Simulation summary

Q: What does DFT-r2SCAN give for KLaHf2O6 (space group C2/m) (remark: doubtful: two programs disagree under PBEsol)?
A: The formation energy is -3.37 eV/atom.

Task: estimate the SCAN+rVV10 result for As2Ga3S3SbZn3 (space group Cm).
Answer: hole effective mass (harmonic mean over directions) 0.159 m₀

Task: estimate the DFT-r2SCAN result for TiVSi2 (space group Immm).
Answer: DOS near EF (about ±0.2 eV) 0.559 states/eV per atom, average electron speed at the Fermi level 4.578 10⁵ m/s, unscreened plasma energy averaged over polarisation directions 5.288 eV and ⟨ρλ⟩ (orientational average) 9.806 10⁻¹⁶ Ω m²

Task: estimate the PET-OMAD-S+D3(BJ) (machine-learned potential) result for beta-AgAlO2.
Answer: volume per atom 12.3 Å³ per atom
When AgAlO2 (Pna21) is measured, the volume is 12.73 Å³/atom (diffraction).